Simulation summary

## Rb$_{4}$NaH$_{5}$ (R$\bar{3}$m)
PBEsol results
remark: without LO-TO splitting
ω$_{max}$(Γ): 773 cm-1

## zircon-type hafnium orthosilicate, under biaxial strain of +2% in the (100) plane
PBEsol results
remark: without LO-TO splitting
ω$_{max}$(Γ): 966 cm-1
lab value: unstrained HfSiO4 (I41/amd): highest zone-centre phonon 1022 cm⁻¹ (powder, Raman spectroscopy)

## InSiTe$_{3}$ (C2/m)
rVV10 results
remark: without LO-TO splitting
ω$_{max}$(Γ): 447 cm-1

## CaAuZn$_{2}$Pb (I4mm)
MACE-MPA-0 (machine-learned potential) results
remark: without LO-TO splitting
ω$_{max}$(Γ): 141 cm-1

## BaCrF6 (R-3m), +1% biaxial strain in the (0001) plane, other dimensions held
MACE-MPA-0 (machine-learned potential) results
remark: without LO-TO splitting
ω$_{max}$(Γ): 541 cm-1

## Hf$_{3}$C (Immm), with the lattice vectors of Ti$_{3}$C
PBEsol results
remark: without LO-TO splitting
ω$_{max}$(Γ): 821 cm-1

## Mg2SnGeO6 (C2/m)
PBEsol results
remark: without LO-TO splitting
ω$_{max}$(Γ): 689 cm-1

## CrB-type yttrium monosilicide (Cmcm), under uniaxial strain of +1.6% in the [100] direction, other dimensions fixed
PET-OMat-S (machine-learned potential) results
remark: without LO-TO splitting
ω$_{max}$(Γ): 330 cm-1